HSE06 predicts that MnSF (space group No. 156) (remark: not the ground state) has a net moment of 1.3 μB/atom. r2SCAN+rVV10 predicts that manganese metagermanate (space group No. 51) (remark: not the ground state) has a net moment of 1.0 μB/atom. PBEsol predicts that L21 AlCo2Nb (under biaxial strain of +0.8% in the (001) plane) has a net moment of 0.5 μB/atom. In experiments on unstrained AlCo2Nb (Fm-3m), the saturation moment per atom is 0.3375 μB. LDA predicts that Co2TiGe (space group No. 139) has a net moment of 0.4 μB/atom. Measurements on Co2TiGe (Fm-3m) find a saturation moment per atom of 0.5 μB (low temperature compared to Tc, SQUID magnetometry). r2SCAN predicts that Ga2TiMg5 (space group No. 21) has a net moment of 0.2 μB/atom. r2SCAN+rVV10 predicts that Fe2InB2 (space group Cmmm) (on the lattice of Fe2AlB2) has a net moment of 0.6 μB/atom. rMS-RPBEl gives PdMnHg (space group No. 129) (remark: not the ground state) a net moment of 1.2 μB/atom. LDA predicts that La2NiO2 (space group I4/mmm) (remark: doubtful: the cell's symmetry or starting geometry may have kept it from a lower structure) has a net moment of 0.0 μB/atom. PBEsol predicts that Pt4VMnTa2 (space group No. 65) has a net moment of 0.3 μB/atom. PBEsol gives Zn3MnTe4 (space group No. 111) (under biaxial strain of +0.8% in the (110) plane) a net moment of 0.0 μB/atom. AM05+U gives MnLa2O4 (space group No. 139) (at 16 GPa) a net moment of 0.0 μB/atom. HISS predicts that InPdTi (space group No. 63) (constrained to the HfPdIn lattice) has a net moment of 0.4 μB/atom. WC predicts that Mn2Bi (space group P4/nmm) (remark: not the ground state) has a net moment of 1.6 μB/atom. HSEsol gives L12 Mn3Ge (space group No. 221) (under biaxial strain of +2% in the (001) plane) a net moment of 3.2 μB/atom. In the lab, unstrained Mn3Ge (D0_22, I4/mmm) shows a saturation moment per atom of 0.23 μB (298 K, composition Mn3.4Ge). r2SCAN gives SnCoFe4 (space group No. 123) a net moment of 2.1 μB/atom. PBEsol predicts that CdAg2Ce (space group No. 225) has a net moment of 0.2 μB/atom. PBEsol predicts that Co8N (space group No. 225) (constrained to the Mn8N lattice) has a net moment of 1.2 μB/atom. LDA gives NiPt4Co (space group No. 123) (under uniaxial strain of +0.75% in the [100] direction) a net moment of 0.6 μB/atom. HSE06 gives Mn3HgSTe3 (space group No. 38) (constrained to the HgZn3STe3 lattice) a net moment of 1.9 μB/atom. HISS gives ZrScRu2Co4C2 (space group I4/mmm) a net moment of 0.4 μB/atom. PBEsol predicts that GaFe2B2 (space group No. 65) has a net moment of 0.5 μB/atom. HSE06 gives IrPdO4 (space group Cmmm) a net moment of 0.2 μB/atom. HSE06 predicts that Mn6SSe2Te3 (space group Pm) (remark: not the ground state) has a net moment of 2.5 μB/atom. v2-sregTM gives Heusler Co2MnSi (under biaxial strain of +3% in the (110) plane) a net moment of 1.2 μB/atom. Measurements on unstrained Co2MnSi (Fm-3m) find a saturation moment per atom of 1.27 μB.